In₂Sn (space group Fm3̄m) was studied in SevenNet-0 (machine-learned potential), where its ΔHf equals -0.01 eV/atom.
BaSr2Sn3O9 (space group P4/mmm) (+3% biaxial strain in the (001) plane) was studied in PBEsol, where its electron effective mass m* equals 0.15 m_0.
Within PBE0, ordered Sn₀.₅Ge₀.₅O₂ (space group I4₁md) (under biaxial strain of +1.5% in the (001) plane) is found to have a theoretical minimum direct energy gap of 3.486 eV.
Within PBE, NaAgSe (space group P4/nmm) is found to have a bulk elastic modulus of 36 GPa.
A 2D sheet of ordered Mo₀.₂₅W₀.₇₅Se₁.₅Te₀.₅ was studied in PBE0@PBE (remark: doubtful), where its E_vac − E_CBM equals 2.80 eV.
Within PBE, Na2CoSnO4 (space group C2/m) (+2% biaxial strain in the (001) plane) is found to have a largest on-site spin moment of 2.506 μB, an E_strained − E_unstrained of 5.395 meV atom⁻¹ and a mean in-plane stress σ∥ (positive = tensile) of 3.505 GPa.
In₂SSe₂ (space group P3̄m1) (under biaxial strain of +2% in the (0001) plane) was studied in r2SCAN+D3(BJ), where its average volume per atom equals 25.4 A^3/atom.
A 2D sheet of GaSbSe₃ was studied in PBEsol (remark: without LO-TO splitting), where its highest Γ-point phonon frequency equals 233 cm^-1.
Within PBEsol, ordered AlP₀.₅As₀.₅ (space group R3m) is found to have a theoretical energy gap of 1.30 eV.
Within revPBE+D3, simple cubic antimony is found to have an average volume per atom of 29.4 A^3/atom. In experiments on it, the volume is 31.55 Å³/atom (diffraction).
Within LDA, Ag₂BiLi₄Sb (space group P4/nmm) (uniaxial [100] strain of -0.5%) is found to have an average volume per atom of 16.9 A^3/atom.
Ga4Al2P5Sb (space group Cm) (+0.8% biaxial strain in the (010) plane) was studied in MACE-MPA-0 (machine-learned potential), where its E_strained − E_unstrained equals 1.326 meV atom⁻¹ and its mean in-plane stress σ∥ (positive = tensile) equals 1.197 GPa.
Co₂O₈TeW (space group P2) was studied in SevenNet-l3i5 (machine-learned potential) (remark: without LO-TO splitting), where its highest Γ-point phonon frequency equals 776 cm^-1.
Within PBE, CuGeIn₂O₆ (space group P6̄m2) (remark: doubtful) is found to have a N(E) within ~0.2 eV of EF of 0.121 states/eV per atom and a spin polarization near the Fermi level of 29.94 %.
monoclinic indium monoselenide was studied in vdW-DF-cx, where its average volume per atom equals 26.2 A^3/atom.
Within SevenNet-0 (machine-learned potential), AgAuS (space group Cmcm) is found to have a Hill shear modulus of 8.65 GPa, a modulus of elasticity (Hill average) of 23.86 GPa, a VRH Poisson's ratio of 0.380, a polycrystalline longitudinal sound velocity of 2.300 km s⁻¹, an aggregate shear-wave velocity VS of 1.013 km s⁻¹ and a θD from the mean sound velocity of 121.2 K.